compound	space group	functional	bulk modulus B [GPa]	experiment
β-O$_5$V$_2$	-	r²SCAN+D4	59	O5V2 (Pmmn): bulk modulus = 50 GPa
In$_4$S$_4$Si	Pa$\bar{3}$	DFT-r2SCAN	34	-
monoclinic Al$_{13}$Fe$_4$	-	DFT-r2SCAN	127	-
SrSnO3	R-3	DFT-r2SCAN	124	-
Na$_2$O$_6$SiTe	R3	DFT-r2SCAN	103	-
Pd$_5$Y$_2$Zn$_5$	Pmmm	DFT-r2SCAN	122	-
NaCl-type InSe	-	r²SCAN+rVV10	61	bulk modulus = 51.2 GPa (rock-salt, high-pressure phase, extrapolated to zero pressure, powder XRD)
Mg2TiO4	P4122	DFT-r2SCAN	160	Mg2TiO4 (cubic inverse spinel, Fd-3m): bulk modulus = 148 GPa (powder, 300 K, high-pressure XRD)
Cd$_2$HgSSe$_2$	Imm2	r²SCAN+rVV10	56	-
Sr7W16SbO48	P1	r²SCAN+U	88	-
Ge$_2$Pt	Fm$\bar{3}$m	DFT-r2SCAN	130	-
Al$_8$Cr$_4$Dy	I4/mmm	r²SCAN+rVV10	100	-
HfN$_2$U	I4$_1$/amd	DFT-r2SCAN	230	-
Al$_{10}$CoRh$_3$	P6$_3$/mmc	DFT-r2SCAN	143	-
Rh$_2$Sr	Fd$\bar{3}$m	DFT-r2SCAN	118	-
Cu$_2$GeSe$_4$Sr	Ama2	DFT-r2SCAN	47	-